Calculated properties

silver manganese rhodium fluoride (AgMnRhF6) [#102] by PBE+U → net magnetic moment μ 0.0 μ_B/atom
Ga2V2O7 [Fd-3m] by PBE+U → net magnetic moment μ 0.0 μ_B/atom
magnesium cadmium iron oxide (Mg2CdFeO4) [#123], at 5 GPa by DFT (PBEsol) → net magnetic moment μ 0.4 μ_B/atom
Fe2CoPt3Ni2 [Pmm2], +6.75% shear strain between [001] and [010] by DFT (PBE) → net magnetic moment μ 1.3 μ_B/atom
titanium vanadium oxide (TiVO4) [#119], Pmn2₁ symmetry before optimization by DFT (PBEsol) → net magnetic moment μ 0.2 μ_B/atom
lanthanum chromium germanide (LaCrGe3) [#194], +3% (11-20) biaxial strain by DFT (LDA) → net magnetic moment μ 0.3 μ_B/atom [experimental value: unstrained LaCrGe3 (hexagonal, P63/mmc): saturation moment per atom 0.25 μB]
HfVO4 [Pmn21] by DFT (PBE) → net magnetic moment μ 0.2 μ_B/atom
intermetallic FePd6Au [#123] by DFT (PBE) → net magnetic moment μ 0.6 μ_B/atom
NiCoO2 [R-3m], on the lattice of PtCoO2 by vdW-DF → net magnetic moment μ 0.2 μ_B/atom
intermetallic NdFeNi4 [#187], at 12 GPa by DFT (PBEsol) → net magnetic moment μ 0.6 μ_B/atom [experimental value: NdFeNi4 (alloy, P6/mmm) at ambient pressure: saturation moment per atom 1.217 μB (4.2 K, magnetization)]
VO2(R) by revTPSS → net magnetic moment μ 0.3 μ_B/atom
tolbachite (CuCl2) by vdW-DF2 → net magnetic moment μ 0.0 μ_B/atom